First-principles data

When Mg2NiCu [P4/mmm, #123] is calculated with DFT (PBEsol), the volume is 14 Å³/atom.
When MgSe2 [Pnnm] is calculated with DFT (r2SCAN), the cell length a is 5.245 Å, the b-axis lattice constant is 6.479 Å, the cell parameter along the c axis is 4.083 Å, the mass density is 4.362 g cm⁻³ and the mean NN distance is 2.486 Å.
We ran MS-B86bl on VFe [Pm-3m] (remark: doubtful) and found that its volume is 12 Å³/atom. Measurements on it find a volume of 12.32 Å³/atom (diffraction).
When Co3Ga2Ge2 [Immm, #71] is calculated with DFT (PBEsol), the electronic DOS in a window of about ±0.2 eV centered on the Fermi energy is 0.540 states/eV per atom, the VRH shear modulus G is 73.15 GPa, the Young's modulus (Voigt–Reuss–Hill average) is 190.6 GPa, the Poisson's ratio from the Hill-averaged bulk and shear moduli is 0.303, the polycrystalline longitudinal sound velocity is 5.503 km s⁻¹ and the v_t (polycrystal) is 2.927 km s⁻¹.
When CaBa4Se3S2 [Cm, #8] is calculated with DFT (PBEsol) (remark: without LO-TO splitting), the highest optical phonon frequency at Γ is 216 cm⁻¹.
We ran DFT (PBEsol) on NiAu2CuSn2 [Immm, #71] and found that its volume is 17 Å³/atom.
We ran r²SCAN+D4 on CsGaH4 [F-43m, #216] and found that its volume is 20 Å³/atom.
When Y2ScInN4 [P4/mmm] is calculated with hybrid DFT (HSE06), the volume is 13 Å³/atom.
We ran DFT (PBEsol) on Sb2Al3P5 [I-4m2, #119] (under an applied pressure of 3 GPa) and found that its lowest q = 0 optical phonon frequency ν_opt (minus sign if imaginary) is -45.11 cm⁻¹.
We ran DFT (r2SCAN) on Mg3Nb2O8 [R-3m, #166] and found that its ω_max(Γ) of the simulation cell is 863.8 cm⁻¹.
We ran DFT (PBEsol) on hexagonal LiIO3 (under an applied pressure of 5 GPa) and found that its lowest q = 0 optical phonon frequency ν_opt (minus sign if imaginary) is 150.4 cm⁻¹, its κ_l,avg (300 K) is 4.480 W/(m K), its phonon thermal conductivity perpendicular to the c-axis at 300 K is 4.191 W/(m K), its κ_L along the c axis at 300 K is 5.060 W/(m K) and its mean κ_lat of the monoisotopic crystal at T = 300 K is 4.488 W/(m K). In experiments on LiIO3 (P63) at ambient pressure, the thermal conductivity is 0.65 W/(m K) (along c, 300 K) and the thermal conductivity is 1.27 W/(m K) (in the basal plane, 300 K). In experiments on LiIO3 (α, P63) at ambient pressure, the thermal conductivity is 0.65 W/(m K) (single crystal, along c).
When Cr7Ir [I4/mmm, #139] is calculated with PET-OMat-S (machine-learned potential), the heat of formation is 0.0 eV/atom.
When pyrochlore Lu2V2O7 (uniaxial strain ∥ [110]: -1.2%) is calculated with hybrid DFT (HSE06), the highest spin moment of any atom is 0.877 μ_B, the ΔE vs. the undeformed cell is 1.311 meV/atom and the tension-positive uniaxial stress is -3.211 GPa. When unstrained Lu2V2O7 (Fd-3m) is measured, the ordered moment is 0.97 μB (powder, for V, 5 K, SQUID saturation moment per V).
When Bi4O7 [P-1, #2] is calculated with DFT (PBEsol) (remark: without LO-TO splitting), the highest optical phonon frequency at Γ is 621 cm⁻¹.
We ran hybrid DFT (HSE06) on Ag2Zn2AlGaTe6 [P1] (at 6 GPa) and found that its volume is 27 Å³/atom.
When B-V2O5 [C2/c] is calculated with N12, the calculated minimum direct energy gap is 1.429 eV. In the lab, V2O5 (Pmmn) shows a smallest direct gap of 2.3 eV (powder, diffuse reflectance).